Calculated properties

With rev-vdW-DF2, we obtain for Al2B2N3As (space group P-6m2) a cell volume per atom of 15.7 Å³/atom. Calculations on orthorhombic LiBi2 (space group #63) with MACE-MPA-0 (machine-learned potential) yield a cell volume per atom of 28.1 Å³/atom. Calculations on tetragonal SnSb2Te4 (space group #119) with r²SCAN yield a cell volume per atom of 33.7 Å³/atom. As measured, SnSb2Te4 (R-3m) has a volume of 31.94 Å³/atom (diffraction). Calculations on In2GaAlSe6 (space group R3) with PBEsol yield a cell volume per atom of 23.0 Å³/atom. Calculations on orthorhombic SrBi2 (space group #63) with r²SCAN yield a cell volume per atom of 34.1 Å³/atom. With PBEsol, we obtain for orthorhombic Mg3ZnF8 (space group #47) a cell volume per atom of 11.1 Å³/atom. Calculations on triclinic ZrGe2SiO8 (space group #1) with SevenNet-0 (machine-learned potential) yield a cell volume per atom of 18.4 Å³/atom. Calculations on Ti3NbCo12 (space group Cmmm) (at 2.5 GPa) with PBEsol yield a cell volume per atom of 11.0 Å³/atom. Calculations on tetragonal CaRuO2Se (space group #123) with SevenNet-l3i5 (machine-learned potential) yield a cell volume per atom of 16.3 Å³/atom. Calculations on monoclinic Sr2HfSnO6 (space group #12) (at 4.5 gigapascals) with optB88-vdW yield a cell volume per atom of 13.4 Å³/atom. With PET-MAD-S 1.6 (machine-learned potential), we obtain for fluorite-type cobalt disilicide (space group #225) a cell volume per atom of 12.5 Å³/atom. When it is measured, the volume is 12.87 Å³/atom (diffraction). Calculations on tetragonal Mg2SSe (space group #115) (ε_biax = -2% in the (001) plane) with PBEsol yield a cell volume per atom of 24.0 Å³/atom. With PET-OMat-S (machine-learned potential), we obtain for Al4PN3 (space group P-43m) a cell volume per atom of 12.9 Å³/atom. Calculations on orthorhombic W3ReO12 (space group #38) with PBEsol yield a cell volume per atom of 13.7 Å³/atom. With PBEsol, we obtain for orthorhombic In2AlNAs2 (space group #44) a cell volume per atom of 21.0 Å³/atom. With LDA, we obtain for trigonal InGa3Se4 (space group #156) a cell volume per atom of 24.9 Å³/atom. With LDA, we obtain for monoclinic MnGaSe2I (space group #10) (remark: not the ground state) a cell volume per atom of 24.4 Å³/atom. With r²SCAN, we obtain for Ca3ZnSe4 (space group Pm-3m) a cell volume per atom of 24.7 Å³/atom. Calculations on antiperovskite Sc3AlN with PBEsol yield a cell volume per atom of 16.8 Å³/atom. With PBEsol, we obtain for LiMoSO (space group R3m) (at 5 GPa) a cell volume per atom of 11.2 Å³/atom. Calculations on trigonal MgZn5O6 (space group #156) (ε_biax = +0.8% in the (10-10) plane) with PBE yield a cell volume per atom of 12.5 Å³/atom. With PBE, we obtain for orthorhombic Ti2N2O (space group #36) a cell volume per atom of 16.7 Å³/atom. With LDA, we obtain for rhombohedral GeSc2Te4 (space group #166) a cell volume per atom of 28.4 Å³/atom. Calculations on orthorhombic ScZrGa2 (space group #47) with MACE-MPA-0 (machine-learned potential) yield a cell volume per atom of 18.8 Å³/atom.